AM05 run on SiSn (space group No. 186) finished: mean atomic volume = 27.0 Å^3/atom
WC run on AlB2P2As (space group I-4m2), +0.5% uniaxial strain along [001] finished: mean atomic volume = 15.0 Å^3/atom
DFT (PBEsol) run on HfZrCSi (space group No. 123) finished: mean atomic volume = 15.6 Å^3/atom
DFT-LDA run on antifluorite Mg2Sn (space group No. 225), under 1.5 GPa finished: mean atomic volume = 23.9 Å^3/atom; vs observed: Mg2Sn (Fm-3m) at ambient pressure: volume 25.80 Å³/atom (diffraction)
CHGNet 0.3.0 (machine-learned potential) run on α-Ti (space group P63/mmc), at 1.5 GPa finished: mean atomic volume = 17.1 Å^3/atom; vs observed: Ti (P63/mmc) at ambient pressure: volume 17.64 Å³/atom (diffraction)
DFT (PBEsol) run on AlBN2 (space group No. 115), ε_biax = +1% in the (110) plane finished: mean atomic volume = 8.2 Å^3/atom
PET-OMAD-S (machine-learned potential) run on face-centered cubic Al, ε_biax = -1% in the (110) plane finished: mean atomic volume = 16.0 Å^3/atom; vs observed: unstrained Al (Fm-3m): volume 16.60 Å³/atom (diffraction)
PET-MAD-S 1.6 (machine-learned potential) run on ScAlN2 (space group No. 123), uniaxial [110] strain of +2.4% finished: mean atomic volume = 10.1 Å^3/atom
PET-OMat-S+D3(BJ) (machine-learned potential) run on antifluorite K2Te finished: mean atomic volume = 44.1 Å^3/atom; vs observed: volume 45.15 Å³/atom (diffraction)
DFT (PBEsol) run on zinc-blende AlP (space group F-43m), +0.5% biaxial strain in the (001) plane finished: mean atomic volume = 20.6 Å^3/atom
DFT (PBE) run on wurtzite BAs finished: mean atomic volume = 13.9 Å^3/atom; vs observed: BAs (F-43m): volume 13.63 Å³/atom (diffraction)
DFT (PBEsol) run on Ba2CuO2Cl (space group R-3m), +1.5% uniaxial strain along [0001] finished: mean atomic volume = 24.4 Å^3/atom; vs observed: unstrained Ba2CuO2Cl (R-3m): volume 24.99 Å³/atom (diffraction)
DFT (PBEsol) run on Cu3Au-type PtCu3, under 3 GPa finished: mean atomic volume = 12.2 Å^3/atom
DFT (PBE) run on TaW2 (space group No. 139) finished: mean atomic volume = 16.7 Å^3/atom
DFT (PBE) run on 4H-Ag (space group P63/mmc), started as P63/mmc finished: mean atomic volume = 18.0 Å^3/atom; vs observed: volume 18.04 Å³/atom (diffraction)
PET-MAD-S 1.6 (machine-learned potential) run on ZnTe (space group No. 216), under 2 GPa finished: mean atomic volume = 27.4 Å^3/atom; vs observed: ZnTe (F-43m) at ambient pressure: volume 28.22 Å³/atom (diffraction)
PET-OMAD-S (machine-learned potential) run on NiAl3 (space group No. 187) finished: mean atomic volume = 14.2 Å^3/atom
DFT-LDA run on CaBr2 (space group Fm-3m) finished: mean atomic volume = 27.7 Å^3/atom; vs observed: CaBr2 (Pnnm): volume 32.74 Å³/atom (diffraction)
Tersoff (force field) run on B3 ZnO, ε_biax = +1% in the (111) plane finished: mean atomic volume = 11.9 Å^3/atom; vs observed: unstrained ZnO (P63mc): volume 11.90 Å³/atom (293 K, diffraction)
MACE-MPA-0 (machine-learned potential) run on ZB InP, ε_biax = -2% in the (110) plane finished: mean atomic volume = 26.1 Å^3/atom; vs observed: unstrained InP (F-43m): volume 25.27 Å³/atom (diffraction)
DFT (PBEsol) run on SnZn2O3 (space group No. 139) finished: mean atomic volume = 12.2 Å^3/atom
PET-OMat-S (machine-learned potential) run on ScInAlN3 (space group No. 156) finished: mean atomic volume = 11.0 Å^3/atom
PET-OMAD-S (machine-learned potential) run on HgAl2Te4 (space group No. 82) finished: mean atomic volume = 31.6 Å^3/atom
PET-OMAD-S (machine-learned potential) run on arsenopyrite FeAsS finished: mean atomic volume = 13.9 Å^3/atom; vs observed: volume 14.62 Å³/atom (diffraction)
PET-OMAD-S (machine-learned potential) run on Ta2Si (space group No. 140), ε_biax = +1% in the (110) plane finished: mean atomic volume = 16.0 Å^3/atom
DFT (PBEsol) run on TiMoSi (space group No. 156) finished: mean atomic volume = 15.5 Å^3/atom
MACE-MPA-0 (machine-learned potential) run on InAlO3 (space group No. 160) finished: mean atomic volume = 11.2 Å^3/atom
DFT (PBEsol) run on rock-salt ZrC, under 6 GPa finished: mean atomic volume = 12.4 Å^3/atom; vs observed: ZrC (Fm-3m) at ambient pressure: volume 12.98 Å³/atom (298 K, diffraction)
SevenNet-0 (machine-learned potential) run on NbWCN (space group P3m1) finished: mean atomic volume = 11.0 Å^3/atom
DFT-LDA run on α-NaAlO2 (space group R-3m) finished: mean atomic volume = 9.1 Å^3/atom
optB86b-vdW run on Os (space group No. 194) finished: mean atomic volume = 14.2 Å^3/atom; vs observed: volume 13.99 Å³/atom (diffraction)
r2SCAN meta-GGA run on AuBiIn (space group No. 216) finished: mean atomic volume = 26.7 Å^3/atom